Calculated properties

Compound, Symmetry, Case, measured, Method, Remark, Volume [Å³ per atom]
CePtSi, I41md, -, -, DFT-PBEsol, -, 20.2
Pd6SbTe2, "I4mm, tetragonal", -, -, PET-MAD-S 1.6 (machine-learned potential), -, 19.2
ordered Sn1.25Si0.75Pb, "P3m1, trigonal", +1.5% isotropic strain within the (11-20) plane, -, PET-OMat-S (machine-learned potential), -, 35.0
ZrNbMo2Cr4C4, "I4mm, tetragonal", at p = 7.5 GPa, -, r2SCAN+SOC, -, 11.2
Co2Pd3Pt3, "Fmmm, orthorhombic", -, -, DFT-PBEsol, not the ground state, 13.9
tetrataenite (FeNi), -, -2.4% [001] uniaxial strain, unstrained FeNi (P4/mmm): volume 11.49 Å³/atom (diffraction), r2SCAN-L, -, 11.1
CoGaGe, "P4/nmm, tetragonal", -, -, DFT-PBEsol, -, 14.0
ordered Mg0.375Hg0.125Zn0.5Se, "P3m1, trigonal", -, -, BEEF-vdW, -, 26.2
GeC, "P21/m, monoclinic", at p = 2.5 GPa, -, DFT-r2SCAN, -, 11.8
Rh7Sn3, C2/m, +1.5% uniaxial strain along [010], -, MACE-MPA-0 (machine-learned potential), -, 15.9
MnPtCu2, "P4/mmm, tetragonal", at p = 5 GPa, -, SevenNet-0 (machine-learned potential), -, 12.8
BaZnGa2, "Cmcm, orthorhombic", -, -, HSE12s, -, 24.9